First-principles data

| compound | space group | functional | volume [Å³ per atom] | observed |
|---|---|---|---|---|
| Rb2ZrAs2 | P-3m1 | r2SCAN+rVV10 | 35.8 | - |
| HfZr2CdB4 | P-6m2 | DFT (r2SCAN) | 13.2 | - |
| Sr2BiNbO6 | R3 | DFT (r2SCAN) | 15.7 | - |
| Li8BaAu | P-3m1 | r2SCAN+rVV10 | 23.5 | - |
| Ca4PdCd3 | P4/mmm | DFT (r2SCAN) | 26.1 | - |
| cubic Mg2Sn | - | DFT (r2SCAN) | 25.8 | volume = 25.73 Å³/atom (diffraction) |
| TlOH | Pnma | vdW-DF-cx | 14.8 | - |
| Tl2HfSe3 | C2/m | r2SCAN+rVV10 | 27.5 | Tl2HfSe3 (P21/m): volume = 27.78 Å³/atom (296 K, diffraction) |